{"compound": "wurtzite CuH", "method": "HSE06+D3", "ΔHf [eV atom⁻¹]": 0.07, "measured": "formation enthalpy = 5.1 kcal/mol (298 K)"}
{"compound": "alpha-Ti", "space_group": "P63/mmc", "method": "BLYP", "shear modulus of a randomly oriented polycrystal [GPa]": 42.3, "E (polycrystalline average) [GPa]": 112, "isotropic Poisson's ratio": 0.323, "C11 [GPa]": 164, "C12 [GPa]": 74.5, "C13 [GPa]": 75.5, "measured": "shear modulus = 45 GPa (298 K, annealed), Young's modulus = 110 GPa (approximate), Poisson's ratio = 0.34 (>99% purity), C11 = 162.4 GPa (single crystal), C12 = 92 GPa (hcp alpha, single crystal, ultrasonic), C13 = 69 GPa (hcp alpha, single crystal, ultrasonic)"}